Calculated properties

At the r²SCAN level, Pt$_2$BaP$_4$ (space group I4/mmm) shows a volume of 19.8 Å³/atom.

According to r2SCAN+rVV10, ZrGeTe$_3$Se (space group P2$_1$/m) has a highest hole effective mass in any crystal direction of 19.27 m₀, an energy separation to the next band at the valence band maximum of 0.81 eV, a minimum interband spacing to the next-higher band over near-edge electron states of 0.57 eV, a smallest separation ΔE$_{min}$ to the next band for near-edge hole states of 0.54 eV, a magnitude of the exchange splitting of the conduction band edge of 0.00 eV and an absolute VBM offset between spin channels of 0.00 eV.

At the rev-vdW-DF2 level, demicheleite-(I) (bismuth sulfide iodide) shows a volume of 30.8 Å³/atom. In experiments on it, the volume is 29.62 Å³/atom (diffraction).

According to GGA-PBEsol, Tc$_2$MoZr (space group Fm-3m) has a calculated energy gap of 0.00 eV.